{"formula": "CuGaNi2", "sg": "P4/mmm", "case": "+4.5% shear strain between [110] and [001]", "xc": "PBEsol", "electronic density of states near the Fermi level (within about 0.2 eV) [states/eV per atom]": 0.324, "strain energy [meV per atom]": 9.070, "shearing stress (τ) [GPa]": 5.704}
{"formula": "Y3GaN", "sg": "Pm-3m", "case": "+0.8% uniaxial strain along [001]", "xc": "HSE06", "electronic density of states near the Fermi level (within about 0.2 eV) [states/eV per atom]": 0.336, "strain energy [meV per atom]": 0.767, "σ (uniaxial, tension positive) [GPa]": 1.443}
{"formula": "HfMoRhTa", "sg": "P4mm", "xc": "optB88-vdW", "electronic density of states near the Fermi level (within about 0.2 eV) [states/eV per atom]": 0.519}
{"formula": "CNbSe2Ta", "sg": "P3m1", "xc": "rev-vdW-DF2", "electronic density of states near the Fermi level (within about 0.2 eV) [states/eV per atom]": 0.196, "G_Hill [GPa]": 45.49, "VRH Young's modulus [GPa]": 111.3, "C11 [GPa]": 250.3, "C12 [GPa]": 48.06, "C13 [GPa]": 17.99}
{"formula": "LaSSeY", "sg": "R3m", "xc": "HSE12s", "electronic density of states near the Fermi level (within about 0.2 eV) [states/eV per atom]": 0.339, "avg. Fermi velocity vF [10⁵ m/s]": 5.560}
{"formula": "Rh3Zn2Sb", "sg": "P-3m1", "case": "+3% uniaxial strain along [11-20], other dimensions held", "xc": "PBEsol", "electronic density of states near the Fermi level (within about 0.2 eV) [states/eV per atom]": 0.573, "strain energy [meV per atom]": 10.90, "σ (uniaxial, tension positive) [GPa]": 7.696}
{"formula": "CuSe", "sg": "Pmmn", "xc": "r²SCAN+D3(BJ)", "electronic density of states near the Fermi level (within about 0.2 eV) [states/eV per atom]": 0.458}
{"formula": "Si2Ta", "sg": "P4/nmm", "case": "on the lattice of TaGe2", "xc": "WC", "electronic density of states near the Fermi level (within about 0.2 eV) [states/eV per atom]": 0.445}
{"formula": "AgSiSr", "sg": "P6_3/mmc", "case": "on the lattice of SrCuSi", "xc": "PBEsol", "remark": "doubtful: the average over energy may be far from the value at the Fermi level itself, and can even change the other way", "electronic density of states near the Fermi level (within about 0.2 eV) [states/eV per atom]": 0.528}
{"formula": "CaInNY2", "sg": "P4/mmm", "xc": "LDA (VWN)", "electronic density of states near the Fermi level (within about 0.2 eV) [states/eV per atom]": 0.250}
{"formula": "TiSn", "sg": "I4/mmm", "xc": "rev-vdW-DF2", "electronic density of states near the Fermi level (within about 0.2 eV) [states/eV per atom]": 0.985, "avg. Fermi velocity vF [10⁵ m/s]": 3.105}
{"formula": "AlCuMg", "sg": "Imma", "case": "at 20 GPa", "xc": "optB88-vdW", "electronic density of states near the Fermi level (within about 0.2 eV) [states/eV per atom]": 0.199}
{"formula": "HfNiSi4", "sg": "R-3m", "xc": "HSE06", "remark": "doubtful: the average over energy may be far from the value at the Fermi level itself, and can even change the other way", "electronic density of states near the Fermi level (within about 0.2 eV) [states/eV per atom]": 0.257}
{"formula": "CuNbAl2", "sg": "P4/mmm", "case": "on the lattice of TiNbAl2", "xc": "LDA", "electronic density of states near the Fermi level (within about 0.2 eV) [states/eV per atom]": 0.309, "avg. Fermi velocity vF [10⁵ m/s]": 5.359}
{"formula": "MgZr3", "sg": "Cmcm", "xc": "HSE06", "electronic density of states near the Fermi level (within about 0.2 eV) [states/eV per atom]": 0.731}
{"formula": "TaS2", "sg": "R-3m", "case": "-2.4% biaxial strain in the (0001) plane", "xc": "OFR2", "electronic density of states near the Fermi level (within about 0.2 eV) [states/eV per atom]": 0.459, "avg. Fermi velocity vF [10⁵ m/s]": 5.546}
{"formula": "LiPd2Pt", "sg": "P4/mmm", "xc": "WC", "electronic density of states near the Fermi level (within about 0.2 eV) [states/eV per atom]": 0.802, "avg. Fermi velocity vF [10⁵ m/s]": 3.764}
{"formula": "CrSn4", "sg": "Im-3m", "case": "on the lattice of CrAl4", "xc": "LDA", "electronic density of states near the Fermi level (within about 0.2 eV) [states/eV per atom]": 0.547, "spin polarization ratio near the Fermi energy [%]": 24.50, "highest spin magnetic moment among all atomic sites [Bohr magnetons]": 1.464}
{"formula": "B6ScW2", "sg": "P6/mmm", "xc": "LAK", "remark": "doubtful", "electronic density of states near the Fermi level (within about 0.2 eV) [states/eV per atom]": 0.362}
{"formula": "SeSn2", "sg": "P6_3/mmc", "xc": "LAK", "remark": "doubtful", "electronic density of states near the Fermi level (within about 0.2 eV) [states/eV per atom]": 0.435}
{"formula": "HfPbZr", "sg": "P4/nmm", "xc": "AM05", "electronic density of states near the Fermi level (within about 0.2 eV) [states/eV per atom]": 0.755}
{"formula": "Al3BN2Sb2", "sg": "P3m1", "xc": "optB86b-vdW", "electronic density of states near the Fermi level (within about 0.2 eV) [states/eV per atom]": 0.188}
{"formula": "Heusler NbCo2Al", "sg": "Fm-3m", "case": "+0.8% biaxial strain in the (001) plane", "xc": "PBEsol", "electronic density of states near the Fermi level (within about 0.2 eV) [states/eV per atom]": 0.351, "avg. Fermi velocity vF [10⁵ m/s]": 3.076, "spin polarization ratio near the Fermi energy [%]": 53.51, "highest spin magnetic moment among all atomic sites [Bohr magnetons]": 1.018, "strain energy [meV per atom]": 1.593, "mean in-plane normal stress in the tension-positive convention [GPa]": 2.456, "experiment": "unstrained NbCo2Al (Fm-3m): ordered moment = 0.67 μB (for Co)"}
{"formula": "CuAl2-type CuIn2", "xc": "HSE06", "electronic density of states near the Fermi level (within about 0.2 eV) [states/eV per atom]": 0.277}